Computed values

Measurements on LaScO3 (Pnma) at ambient pressure find a band gap of 6.0 eV (onset of optical conductivity). lanthanum scandium oxide (P3m1, no. 156) (at 6 GPa) was studied in PBE, where its calculated band gap equals 3.6 eV.
W2Mo2S5Se3 (P3m1) (+1.2% biaxial strain in the (0001) plane) was studied in GFN1-xTB (tight binding) (remark: doubtful: it relaxed to a cell whose proportions differ from the given one's by over 8%), where its calculated band gap equals 0.5 eV.
Experiment gives unstrained WMoS4 (alloy, P63/mmc) a band gap of 1.4 eV (photoluminescence at ambient conditions). WMoS4 (P-6m2, no. 187) (+1% uniaxial strain along [0001]) was studied in GW (G₀W₀@LDA), where its calculated band gap equals 1.4 eV.
Within PBE, Sc2InAlN4 (Pmmm) (at 15 GPa) is found to have a calculated band gap of 0.8 eV.
As measured, ZnGa2Se4 (I-4) has a band gap of 2.2 eV (defect chalcopyrite, 298 K, approximate). defect chalcopyrite ZnGa2Se4 (I-4) was studied in HSE06@PBE, where its calculated band gap equals 2.4 eV.
YAl4BN6 (P3m1, no. 156) was studied in HSE06@PBE, where its calculated band gap equals 3.2 eV.
Within RPBE+D3, Mg3ZnO4 (R-3m, no. 166) is found to have a calculated band gap of 3.2 eV.
Hf3SnS8 (P-3m1, no. 164) was studied in r2SCAN+rVV10, where its calculated band gap equals 1.2 eV.
AsP2 (P21/m, no. 11) was studied in PBE+D3, where its calculated band gap equals 0.0 eV.
NbTaN2 (P-6m2) (on the lattice of NbVN2) was studied in WC, where its calculated band gap equals 0.0 eV.
In the lab, unstrained NbP (I41md) shows a band gap of 0 eV (a metal, no gap). Within HSE06, niobium monophosphide (I41md, no. 109) (+1.5% uniaxial strain along [001]) (remark: doubtful: the step to a band edge, which was taken from another method's bands, may not hold here) is found to have a calculated band gap of 0.0 eV.
Experiment gives unstrained SiO2 (quartz, P3121) a band gap of 9.0 eV (approximate). Within HSE06@PBE, beta-cristobalite SiO2 (I-42d) (+1.5% biaxial strain in the (001) plane) is found to have a calculated band gap of 7.5 eV.
Within r2SCAN+D3(BJ), Cu2CaSiTe4 (I-42m, no. 121) is found to have a calculated band gap of 1.0 eV.
MgCdHgTe3 (P3m1) was studied in GW (G₀W₀@PBEsol), where its calculated band gap equals 0.8 eV.
Within HSE06, HfSn3O8 (Immm, no. 71) is found to have a calculated band gap of 3.2 eV.
Within PBE, CaMgRb2F6 (Fm-3m, no. 225) is found to have a calculated band gap of 6.8 eV.
Mn2AuAl (P4/mmm, no. 123) was studied in LDA, where its calculated band gap equals 0.0 eV.
TiAl2 (Cmmm, no. 65) was studied in RPBE, where its calculated band gap equals 0.0 eV.
Within HSE06, YOBiS2 (P4/nmm, no. 129) (remark: doubtful: the k-points may have missed a band edge, or a crossing of bands) is found to have a calculated band gap of 1.2 eV.
Experiment gives unstrained Mn0.5Cd0.5S (alloy) an optical gap of 2.24 eV (powder, direct-gap plot, (αhν)^2, diffuse reflectance Tauc plot). Within LDA, CdMnS2 (Cm, no. 8) (+2.4% uniaxial strain along [100]) is found to have a calculated band gap of 1.0 eV.
Within HSE06, Na3H6TaO7 (R3, no. 146) is found to have a calculated band gap of 5.9 eV.
Within PBEsol, MgNd (P4/mmm, no. 123) (+2% biaxial strain in the (001) plane, other dimensions held) is found to have a calculated band gap of 0.0 eV.
Sr2ZrTiO6 (Pmm2, no. 25) was studied in HSE06, where its calculated band gap equals 3.9 eV.
Fe3Co2Mn (P-3m1, no. 164) (+2% biaxial strain in the (10-10) plane) was studied in PBEsol, where its calculated band gap equals 0.0 eV.